DFT results

- Mg4SSe3 [No. 38]: PBEsol volume 25.2 Å³/atom
- Ru3Co2 [No. 139], ε_[001] = +2.4%, uniaxial: PBEsol volume 12.3 Å³/atom
- KBe2BO3F2 [R-3c]: PBEsol volume 11.8 Å³/atom; vs lab value: volume 11.75 Å³/atom (291 K, diffraction)
- AgSn2Te3 [No. 71]: r2SCAN volume 29.2 Å³/atom
- ZrC12 [No. 225]: LDA volume 6.8 Å³/atom
- bct tin [No. 139]: PET-OMat-S (machine-learned potential) volume 27.8 Å³/atom; vs lab value: volume 29.51 Å³/atom (diffraction)
- Co4CdIn3 [P4/mmm]: HSE06 volume 14.6 Å³/atom
- La3Co7Pd2 [No. 166]: r2SCAN volume 16.6 Å³/atom
- iron chromium sulfide (FeCr2S4) [No. 227]: optB86b-vdW (remark: not the ground state) volume 17.2 Å³/atom; vs lab value: volume 17.83 Å³/atom (diffraction)
- TiMn4Mo [No. 216]: r2SCAN volume 12.2 Å³/atom
- BaSr3Zr4O12 [No. 38]: SG4 volume 14.0 Å³/atom
- CdS [R3m]: LDA volume 23.7 Å³/atom; vs lab value: CdS (F-43m): volume 24.81 Å³/atom (diffraction)
- La4SnAsTe2 [No. 10]: r2SCAN volume 33.8 Å³/atom
- RbLiCrO4 [P63]: r2SCAN volume 16.4 Å³/atom; vs lab value: volume 16.92 Å³/atom (diffraction)
- CaFeCoSiGe [No. 99]: vdW-DF2 volume 16.9 Å³/atom
- rock-salt InP [Fm-3m], -1.5% biaxial strain in the (001) plane: r2SCAN-L volume 20.4 Å³/atom; vs lab value: unstrained InP (F-43m): volume 25.03 Å³/atom (diffraction)
- C12H8AuN5O3 [C2], +1.5% biaxial strain in the (001) plane: r2SCAN+D3(BJ) volume 11.5 Å³/atom
- TiMo7 [Cmmm], -3% biaxial strain in the (100) plane: PBEsol volume 14.8 Å³/atom
- Na3GaI4 [No. 139], ε_[110] = +3%, uniaxial: AM05 volume 35.0 Å³/atom
- V4Pd4AgAu3 [No. 5], under biaxial strain of +0.5% in the (001) plane: MACE-MPA-0 (machine-learned potential) volume 15.5 Å³/atom
- SrPdCuZn [R3m]: vdW-DF3-opt1 volume 20.6 Å³/atom
- NaRuFeP2 [No. 119]: PET-OMat-S (machine-learned potential) volume 14.9 Å³/atom
- Cd2GeSiP4 [No. 82]: SevenNet-l3i5 (machine-learned potential) volume 22.5 Å³/atom
- ScAuCd [No. 123]: optB88-vdW volume 19.8 Å³/atom